Calculated properties

alpha-PbO2-type SnO2 (Pbcn) / DFT-LDA / volume 11.9 Å³/atom [measured: SnO2 (P42/mnm): volume 11.92 Å³/atom (diffraction)]
Sc2GaAlO6 (Cm), -1% uniaxial strain along [010] / GGA-PBEsol / volume 10.8 Å³/atom
BaNi2GePb (I4mm, tetragonal) / r2SCAN meta-GGA / density of states within about 0.2 eV of the Fermi level 0.628 states/eV per atom
L12 FePd3, -1.2% biaxial strain in the (001) plane / GGA-PBE / computed band gap 0.00 eV [measured: unstrained FePd3 (Pm-3m): band gap 0 eV (a metal, no gap)]
ordered In0.4Al0.6N (R3m, rhombohedral), -1% biaxial strain in the (0001) plane / GGA-PBEsol / computed band gap 0.89 eV
Hg4SnSe4Te (R3m) / GGA-PBE / density 8.709 g/cm³ / mean distance to the nearest neighbour 2.889 Å / lattice constant a 4.194 Å / mean distance from the Hg site to its 6 nearest neighbours 2.963 Å
AsSbSeTe2, free-standing 2D crystal / GGA-PBE / ionization potential 4.94 eV
Ni6HgSn (R-3m) / WC (remark: doubtful) / density of states within about 0.2 eV of the Fermi level 0.839 states/eV per atom
PdNi7Ge7Si (Pm) / GGA-PBE / shortest distance from Ni to its first shell of neighbours 2.290 Å / longest distance from Ni to its first shell of neighbours 2.922 Å
hafnium(IV) selenide, free-standing 2D crystal / PW91 / ionization potential 5.64 eV
GaAl4As5 (Cm) / PET-MAD-S 1.6+D3(BJ) (machine-learned potential) / formation energy -0.57 eV/atom
CaBe3O4 (I-42m, tetragonal) / PET-OMat-S (machine-learned potential) / lowest optical phonon at the zone centre (negative if imaginary) 226.7 cm⁻¹